crystal; space group; case; functional; remark; result; experiment
rhombohedral RbTlS; #160; -; AM05; doubtful: it includes the strain energy of another functional's geometry; formation energy -0.65 eV/atom; -
monoclinic Ba4AsSe2Cl; #10; -; DFT-HSE06; -; "cell parameter a 8.083 Å; cell length b 4.715 Å; unit-cell parameter c 8.106 Å; density 4.644 g/cm³; ⟨dNN⟩ 3.271 Å; β (conventional cell) 108.9 °"; -
MgAgO2; Cmmm; -; MACE-MPA-0 (machine-learned potential); without LO-TO splitting; ω_max(Γ) 482 cm⁻¹; -
tetragonal Hf2MoPt; #123; -; PET-MAD-S 1.6 (machine-learned potential); -; "VRH shear modulus G 54.96 GPa; Young's modulus E in the Hill approximation 147.7 GPa; elastic modulus C11 224.2 GPa; elastic modulus C12 146.8 GPa; elastic modulus C13 108.7 GPa; elastic modulus C33 239.1 GPa"; -
tetragonal Fe3GaAl2; #123; -; PET-OMat-S (machine-learned potential); -; "elastic modulus C44 119.2 GPa; isotropic Poisson ratio (VRH) 0.312; polycrystalline longitudinal elastic wave velocity vl 6.229 km/s; transverse wave speed cT in a polycrystalline solid 3.253 km/s; Debye characteristic temperature from elastic data 473.8 K"; -
orthorhombic Eu2PdPtGe6; #38; -; AM05+U+SOC; -; "average DOS within approximately ±0.4 eV of the Fermi level 0.329 states/eV per atom; maximum atom-resolved spin moment 6.706 Bohr magnetons; maximum magnitude of the site-projected orbital moment 0.038 Bohr magnetons"; -
tetragonal CaIrMnSi2; #119; -; DFT-PBEsol; without LO-TO splitting; ω_max(Γ) 387 cm⁻¹; -
tetragonal Hf3Cu2; #139; 4 GPa; HSEsol; -; average DOS within approximately ±0.2 eV of the Fermi level 0.519 states/eV per atom; -
B2PSb; R3m; +4.5% biaxial strain in the (11-20) plane, other dimensions held; r²SCAN50; -; theoretical minimum direct energy gap 3.692 eV; -
cubic Ti3Te; #221; -; HSE12s; -; theoretical band gap 0.00 eV; -
grumiplucite (HgBi2S4); -; -; DFT-HSE06; -; theoretical minimum direct energy gap 2.063 eV; band gap = 1.41 eV (powder, diffuse reflectance)
hexagonal Na3Ca3P2Sb; #189; -; PET-OMat-S (machine-learned potential); -; lowest optical phonon frequency at Γ (imaginary shown as negative) 93.93 cm⁻¹; -
SrLaAg2Pb2; P-3m1; -; DFT (LDA); -; average DOS within approximately ±0.2 eV of the Fermi level 0.501 states/eV per atom; -
cubic Sr2RuH6; #225; (001) biaxial strain, ε = +3%; DD-r²SCANH; -; theoretical band gap 4.61 eV; -
Fe6InSi; P4/mmm; -; SOGGA11; -; atomic volume 13.1 Å³ per atom; -
monoclinic Hf2TiSe6; #12; -; r²SCAN+rVV10; -; formation energy -1.45 eV/atom; -
ilmenite NaNbO3; -; (0001) biaxial strain, ε = +2%; SevenNet-l3i5 (machine-learned potential); -; atomic volume 13.8 Å³ per atom; unstrained NaNbO3 (R-3): volume = 12.83 Å³/atom (diffraction)
cubic Zr3TiO; #221; -; WC; -; average DOS within approximately ±0.2 eV of the Fermi level 0.843 states/eV per atom; -
rhombohedral CaPbF6; #148; -; WC; -; theoretical minimum direct energy gap 3.890 eV; -
rhombohedral MgTl2Se4; #166; -; mTASK; -; theoretical minimum direct energy gap 0.874 eV; -
MgInNO; Pmc21; -; DFT-PBEsol; -; atomic volume 13.9 Å³ per atom; -
tetragonal Fr2CsH3; #139; -; DFT-r2SCAN; -; average electron effective mass 0.42 m0; -
hexagonal HfPtNiGa; #187; -; DFT-HSE06; -; average DOS within approximately ±0.2 eV of the Fermi level 0.348 states/eV per atom; -
orthorhombic LuSc2InN4; #47; -; HSEsol; -; theoretical minimum direct energy gap 1.649 eV; -